Pb7SnS6Se2 (space group P2/m, #10), (100) plane strained biaxially by -1.5% | r2SCAN | volume: 26.6 Å³/atom
Pb2AsP (space group Amm2, #38) | r2SCAN | volume: 26.5 Å³/atom
HfRh (space group P4/mmm, #123) | TM | volume: 17.0 Å³/atom; vs expt.: HfRh (Pm-3m): volume = 16.80 Å³/atom (diffraction)
MnP-type NiGe, -0.5% axial strain in the [001] direction | r2SCAN | volume: 13.2 Å³/atom; vs expt.: unstrained NiGe (Pnma): volume = 13.40 Å³/atom (diffraction)
SnTaMoS6 (space group P3m1, #156), at p = 1.5 GPa | rev-vdW-DF2 | volume: 19.1 Å³/atom
RbHg2AlTe4 (space group I222) | HSE06 | volume: 38.9 Å³/atom
B2Sc3N4P (space group I-4m2, #119) | r2SCAN | volume: 12.1 Å³/atom
MoP (space group P63/mmc), +2% biaxial strain in the (0001) plane | LDA | volume: 14.3 Å³/atom; vs expt.: unstrained MoP (P-6m2): volume = 14.35 Å³/atom (diffraction)